Compound & Space group & Case & Method & Remark & Volume [Å³/atom] & observed \\
\hline
NaCl-type magnesium telluride & - & pressure: 2 GPa & GAM & - & 26.5 & MgTe (P63mc) at ambient pressure: volume = 32.42 Å³/atom (diffraction) \\
tetragonal Zr$_4$FePd & #123 & - & DFT-r2SCAN & - & 19.3 & - \\
tetragonal cadmium tin nitride (CdSnN$_2$) & #122 & - & PET-OMat-S (machine-learned potential) & - & 16.1 & - \\
cubic V$_6$IrAl & #200 & - & PET-OMat-S (machine-learned potential) & - & 13.7 & - \\
HfW & P4/nmm & - & SG4 & - & 18.3 & - \\
orthorhombic TaV$_2$Si$_6$ & #21 & - & DFT-PBEsol & - & 13.1 & - \\
tetragonal TiCoAl$_5$ & #123 & - & DFT (LDA) & - & 14.6 & - \\
Mg3Zn2S5 & R3m & - & DFT-r2SCAN & - & 21.4 & - \\
Sr3CaRh4Sn4 & I4mm & - & HISS & - & 25.1 & - \\
monoclinic Au$_2$Ge$_2$BiSb & #6 & +0.5% uniaxial strain parallel to [001] & HSEsol & doubtful: it relaxed to a cell whose proportions differ from the given one's by over 8% & 22.0 & - \\
triclinic AlGaNP & #1 & - & BEEF-vdW & - & 15.8 & - \\
tetragonal Rh$_5$Au & #123 & - & DFT-HSE06 & - & 14.2 & - \\